1. ordered W0.5Mo0.5PI (P-6m2): rev-vdW-DF2 V/N 20.3 Å³/atom
2. ScPb2SbO6 (Imm2), -2.4% biaxial strain parallel to (100): LDA V/N 12.8 Å³/atom
3. ordered Ge0.25Si0.75O2 (C2/m), uniaxially strained by +2% along [001]: SevenNet-l3i5 (machine-learned potential) V/N 8.5 Å³/atom
4. LiPt (P-6m2): r²SCAN V/N 13.8 Å³/atom; vs measured: volume = 13.62 Å³/atom (diffraction)
5. wurtzite BeTe, -2.25% biaxial strain parallel to (0001): GFN1-xTB (tight binding) V/N 20.6 Å³/atom
6. orthorhombic NiGe (Pnma): PBE V/N 13.7 Å³/atom; vs measured: volume = 13.40 Å³/atom (diffraction)
7. ordered Hg0.5Zn0.5Se (P3m1), +1% biaxial strain parallel to (0001): r²SCAN V/N 26.4 Å³/atom
8. Sb4SeTe5 (Cm), at 2 GPa: r2SCAN+rVV10 V/N 30.2 Å³/atom
9. Ni4PtSi3 (R3): RPBE V/N 12.4 Å³/atom
10. NbSiC2 (P3m1): PBE V/N 12.4 Å³/atom
11. L10 NiFe (P4/mmm), -1% biaxial strain in the (001) plane: r²SCAN V/N 11.0 Å³/atom; vs measured: unstrained NiFe (P4/mmm): volume = 11.49 Å³/atom (diffraction)
12. Mo3ReS8 (P-6m2), at 1.5 GPa: GFN1-xTB (tight binding) (remark: doubtful: it relaxed to a cell whose proportions differ from the given one's by over 8%) V/N 17.3 Å³/atom
13. WS3 (Pm-3m), +1.5% biaxial strain parallel to (001): SevenNet-0 (machine-learned potential) V/N 25.8 Å³/atom
14. Pb2SSe (R-3m): PET-MAD-S 1.6 (machine-learned potential) V/N 28.1 Å³/atom
15. Ag2PdSnO4 (I-4m2): PBEsol V/N 12.6 Å³/atom
16. HfSnGe4Si2O16 (Cm): r²SCAN V/N 9.7 Å³/atom
17. Sr3GaNbO7 (I4mm), -1% biaxial strain in the (001) plane: MACE-MPA-0 (machine-learned potential) V/N 14.2 Å³/atom
18. Ta2InC (P63/mmc): PBE V/N 15.7 Å³/atom
19. TaSi3C4 (P3m1): MACE-MPA-0 (machine-learned potential) V/N 11.4 Å³/atom
20. CoNi4Si10 (R-3m), at 9 GPa: PBEsol V/N 12.2 Å³/atom
21. Na2TlScBr6 (Fm-3m), at 8 GPa: LDA V/N 28.4 Å³/atom
22. WMoN2 (Pmm2), +1.5% uniaxial strain along [100]: LDA V/N 10.0 Å³/atom
23. LaGaB2O6 (R3): r2SCAN+rVV10 V/N 11.4 Å³/atom
24. ordered Hf0.5Zr0.5NF (P-4m2), uniaxially strained by +3% along [110]: PBE V/N 11.8 Å³/atom
25. Ti2SiGe (Pmmm): PET-MAD-S 1.6 (machine-learned potential) V/N 15.2 Å³/atom
26. Hf3MoN4 (Pmn21): LDA V/N 11.0 Å³/atom
27. Ni2Cu (Fm-3m), at 20 GPa: optB88-vdW V/N 11.9 Å³/atom
28. SrSbSe2F (P4/nmm): PBE+D3(BJ) V/N 23.7 Å³/atom
29. TaCrN2 (P-6): PET-OMat-S (machine-learned potential) V/N 10.3 Å³/atom
30. MoCr2Pb6 (C222): PET-OMat-S (machine-learned potential) (remark: not the ground state) V/N 24.7 Å³/atom
31. MnP-type CrP (Pnma), +0.75% biaxial strain in the (001) plane: PBEsol V/N 11.8 Å³/atom; vs measured: unstrained CrP (Pnma): volume = 12.47 Å³/atom (diffraction)
32. HgMn3Te4 (P-3m1), nonmagnetic calculation: PBE V/N 23.1 Å³/atom